Computed values

Q: What does rev-vdW-DF2 give for Sb substituting for Te in WMoSe3Te (P3m1) (1 in 4)?
A: The unit-cell parameter a is 3.352 Å, the c-axis length is 13.30 Å, the avg. dopant–NN distance (3 neighbors) is 2.791 Å and the volumetric strain based on volume per atom is -0.454 %.

Task: estimate the DFT-PBEsol result for trigonal In2AlSb2As (P3m1).
Answer: unit-cell parameter a 4.430 Å and c-axis length 10.81 Å

Q: What does DFT-r2SCAN give for Se_{Sb} (next to 1 Al and 3 In) in rhombohedral InAl3AsSb3 (R3m) (16.7% Se doping)?
A: The unit-cell parameter a is 4.328 Å, the c-axis length is 42.92 Å, the avg. dopant–NN distance (4 neighbors) is 2.704 Å and the volumetric strain based on volume per atom is -0.444 %.

Q: What does DFT-PBEsol give for cubic MoCoSi (F-43m)?
A: The unit-cell parameter a is 5.487 Å.

Q: What does DFT-PBE give for rhombohedral K3Au3Sb2 (R-3m)?
A: The unit-cell parameter a is 6.385 Å and the c-axis length is 21.82 Å.
In the lab, K3Au3Sb2 (R-3m) shows a = 6.198, c = 21.52 Å (diffraction).

Q: What does DFT-PBE give for P substituting for N in Li2CN2 (I4/mmm) (1 in 18)?
A: The unit-cell parameter a is 3.770 Å, the c-axis length is 8.797 Å, the average distance from the dopant site to its nearest neighbor is 1.646 Å and the volumetric strain based on volume per atom is 4.568 %.

Task: estimate the PBE+D3(BJ) result for As_{S} in trigonal In3GaSe3S (P3m1) (on 1 of 4 sublattice sites).
Answer: unit-cell parameter a 3.955 Å, c-axis length 16.30 Å, avg. dopant–NN distance (3 neighbors) 2.595 Å and volumetric strain based on volume per atom 0.191 %

Q: What does DFT-PBEsol give for NbMoN2 (Pmm2)?
A: The unit-cell parameter a is 2.836 Å, the lattice constant b is 2.890 Å and the c-axis length is 5.007 Å.

Q: What does DFT-PBE give for In substituting for Ge in Ge3Si3N8 (P-6) (1 in 6)?
A: The unit-cell parameter a is 8.015 Å, the c-axis length is 3.040 Å, the avg. dopant–NN distance (4 neighbors) is 2.049 Å and the volumetric strain based on volume per atom is 3.460 %.

Q: What does DFT-PBEsol give for Ni_{Fe} in rhombohedral FePd (R-3m) (on 1 of 16 sublattice sites)?
A: The unit-cell parameter a is 2.670 Å, the c-axis length is 12.83 Å, the avg. dopant–NN distance (12 neighbors) is 2.651 Å and the volumetric strain based on volume per atom is -0.202 %.

Q: What does DFT-PBEsol give for Ga substituting for C in LiC (Immm) (1 in 16)?
A: The unit-cell parameter a is 3.628 Å, the lattice constant b is 4.898 Å, the c-axis length is 5.355 Å and the volumetric strain based on volume per atom is 4.395 %.

Q: What does DFT-PBEsol give for In substituting for Zn in zinc-blende ZnS (F-43m) (1 in 16)?
A: The unit-cell parameter a is 5.412 Å, the avg. dopant–NN distance (4 neighbors) is 2.598 Å and the volumetric strain based on volume per atom is 2.854 %.

Task: estimate the DFT-PBE result for In_{Al} in hexagonal Zr2AlN (P63/mmc) (on 1 of 8 sublattice sites).
Answer: unit-cell parameter a 3.259 Å, c-axis length 14.48 Å, avg. dopant–NN distance (12 neighbors) 3.151 Å and volumetric strain based on volume per atom 0.899 %

Q: What does PBE+D3(BJ) give for Sc_{Mo} (site 2 of 2) in trigonal NbWMo2S8 (P3m1) (on 1 of 6 sublattice sites)?
A: The unit-cell parameter a is 3.224 Å, the c-axis length is 23.84 Å, the avg. dopant–NN distance (6 neighbors) is 2.522 Å and the volumetric strain based on volume per atom is 1.656 %.

Q: What does DFT-PBEsol give for AgAl (P3m1)?
A: The unit-cell parameter a is 2.894 Å and the c-axis length is 18.01 Å.

Q: What does DFT (LDA) give for Co_{Ni} in cubic NbNiSi (F-43m) (12.5% Co doping)?
A: The unit-cell parameter a is 5.573 Å, the avg. dopant–NN distance (8 neighbors) is 2.397 Å and the volumetric strain based on volume per atom is -0.269 %.

Task: estimate the DFT-PBE result for rhombohedral Ti4VCN4 (R3m).
Answer: unit-cell parameter a 2.998 Å and c-axis length 36.70 Å

Task: estimate the DFT-PBEsol result for B_{Si} (site 9 of 9) in triclinic SnSi3 (P1) (on 1 of 18 sublattice sites).
Answer: unit-cell parameter a 3.902 Å, lattice constant b 6.945 Å, c-axis length 10.66 Å, avg. dopant–NN distance (4 neighbors) 2.197 Å and volumetric strain based on volume per atom -3.580 %

Task: estimate the DFT-PBE result for orthorhombic FeCoPtNi (Pmmm) (subjected to -1% equibiaxial strain parallel to (001), a {001} plane of the underlying tetragonal lattice).
Answer: unit-cell parameter a 3.606 Å, lattice constant b 3.627 Å and c-axis length 3.773 Å

Task: estimate the DFT-r2SCAN result for orthorhombic Ni4GeSi3 (Pmm2) (remark: doubtful: the k-mesh, or the interpolation on it, may be too coarse).
Answer: unit-cell parameter a 3.275 Å and lattice constant b 6.110 Å

Task: estimate the DFT-PBE result for F_{O} (4-fold site) in rhombohedral Zn2SnGeO6 (R3) (on 1 of 24 sublattice sites).
Answer: unit-cell parameter a 5.261 Å, c-axis length 13.89 Å, avg. dopant–NN distance (4 neighbors) 2.267 Å and volumetric strain based on volume per atom 2.179 %

Q: What does DFT-r2SCAN give for rhombohedral Cd5S3Se2 (R3m)?
A: The unit-cell parameter a is 4.226 Å and the c-axis length is 51.84 Å.

Task: estimate the DFT-PBE result for 2H-SiGe.
Answer: unit-cell parameter a 3.943 Å, c-axis length 6.510 Å, ρ_calc 3.816 g/cm^3, mean nearest-neighbour distance 2.419 Å and mean interatomic distance between silicon and its 4 nearest neighbouring atoms 2.424 Å

Q: What does DFT-PBEsol give for Cd_{Sc} in rhombohedral ScInN2 (R-3m) (on 1 of 7 sublattice sites)?
A: The unit-cell parameter a is 3.258 Å, the c-axis length is 15.72 Å, the avg. dopant–NN distance (6 neighbors) is 2.362 Å and the volumetric strain based on volume per atom is 1.320 %.